With revTPSS, we obtain for B1 Ti1 (Pnma, no. 62) an average DOS within approximately ±0.2 eV of the Fermi level of 0.478 states/eV per atom.

With revPBE, we obtain for Fe3 Pt1 (P4/mmm, no. 123) an average DOS within approximately ±0.2 eV of the Fermi level of 0.815 states/eV per atom, a spin polarisation near the Fermi level of -67.40 % and a max. atomic spin moment m_s of 2.862 μB. Experiment gives Fe3 Pt1 (Pm-3m) an ordered moment of 2.7 μB (for Fe).

With LDA, we obtain for ordered Ta0.5Nb0.5Si0.75Ge0.25 (Pm, no. 6) (+1.5% biaxial strain in (001), no Poisson relaxation) an average DOS within approximately ±0.2 eV of the Fermi level of 0.434 states/eV per atom.

Calculations on Mn3Fe3Sn2N2 (P-4m2) (+0.8% biaxial strain in the (100) plane) with PBE yield an average DOS within approximately ±0.2 eV of the Fermi level of 0.830 states/eV per atom, a spin polarisation near the Fermi level of -6.77 %, a max. atomic spin moment m_s of 2.354 μB, a ΔE vs. the undeformed cell of 0.827 meV atom⁻¹ and a direction-averaged in-plane stress σ_ip (positive for tension) of 1.736 GPa.

Calculations on YMg3Si2 (P6/mmm) with r2SCAN yield an average DOS within approximately ±0.2 eV of the Fermi level of 0.427 states/eV per atom.

With LDA, we obtain for Ag2BiAsO6 (R3) (on the lattice of Ag2BiSbO6) (remark: doubtful) an average DOS within approximately ±0.2 eV of the Fermi level of 0.246 states/eV per atom.

With RPBE, we obtain for Mo1 N4 Nb2 Zr1 (Cm, no. 8) an average DOS within approximately ±0.2 eV of the Fermi level of 0.302 states/eV per atom.

With MS2, we obtain for Al1 Ge1 Ni2 (Fm-3m, no. 225) an average DOS within approximately ±0.2 eV of the Fermi level of 0.331 states/eV per atom and a ⟨v_F⟩ of 7.344 10⁵ m/s.

Calculations on rutile TaO2 with r2SCAN yield an average DOS within approximately ±0.2 eV of the Fermi level of 0.383 states/eV per atom.

With PBE, we obtain for PtSb2 (I4/mmm) an average DOS within approximately ±0.2 eV of the Fermi level of 0.434 states/eV per atom and a ⟨v_F⟩ of 7.477 10⁵ m/s.

With PBE+D3(BJ), we obtain for WPtTe4 (Cm) (at 3 GPa) an average DOS within approximately ±0.2 eV of the Fermi level of 0.386 states/eV per atom.

Calculations on AgTlSe2 (I-4m2) with LDA yield an average DOS within approximately ±0.2 eV of the Fermi level of 0.533 states/eV per atom and a ⟨v_F⟩ of 5.853 10⁵ m/s.

Calculations on TaNbC2 (P4/mmm) with PBEsol yield an average DOS within approximately ±0.2 eV of the Fermi level of 0.337 states/eV per atom and a ⟨v_F⟩ of 8.498 10⁵ m/s.

Calculations on Ni with LDA yield an average DOS within approximately ±0.2 eV of the Fermi level of 1.624 states/eV per atom, a ⟨v_F⟩ of 2.899 10⁵ m/s, a spin polarisation near the Fermi level of -78.02 % and a max. atomic spin moment m_s of 0.616 μB. In experiments on Ni (Fm-3m), the ordered moment is 0.6 μB (fcc, for Ni, 0 K, neutron diffraction).

With LDA, we obtain for Bi1 Ga1 Ge1 Te4 (R3m, no. 160) (-2% biaxial strain parallel to (0001)) an average DOS within approximately ±0.2 eV of the Fermi level of 0.320 states/eV per atom.

Calculations on N1 Ti1 (+1.5% biaxial strain parallel to (001)) with LDA yield an average DOS within approximately ±0.2 eV of the Fermi level of 0.401 states/eV per atom, a ⟨v_F⟩ of 7.326 10⁵ m/s, a ΔE vs. the undeformed cell of 9.654 meV atom⁻¹ and a direction-averaged in-plane stress σ_ip (positive for tension) of 10.64 GPa.